First-principles data

Sn3GeSe4 (space group Pmc21), no spin by r2SCAN+rVV10 -> volume per atom 26 Å3/atom
La15Ge9O (space group P63mc, No. 186) by DFT-r2SCAN -> volume per atom 29 Å3/atom
BiLuO4 (space group Pbcm, No. 57) by HSE06+D3 -> volume per atom 12 Å3/atom
AlSr2LiSb2Se (space group P2/m, No. 10) by DFT-r2SCAN -> volume per atom 29 Å3/atom
orthorhombic perovskite VNdO3 by DFT-r2SCAN -> volume per atom 12 Å3/atom; vs experiment: VNdO3 (Pm-3m): volume 11.77 Å³/atom (diffraction)
β-B2O3 (space group Cmc21) by DFT-r2SCAN -> volume per atom 7 Å3/atom; vs experiment: B2O3 (P3121): volume 9.05 Å³/atom (diffraction)
MnLi2N (space group P6/mmm, No. 191) by DFT-r2SCAN -> volume per atom 11 Å3/atom
GaTa3C2 (space group P63/mmc, No. 194) by DFT-r2SCAN -> volume per atom 13 Å3/atom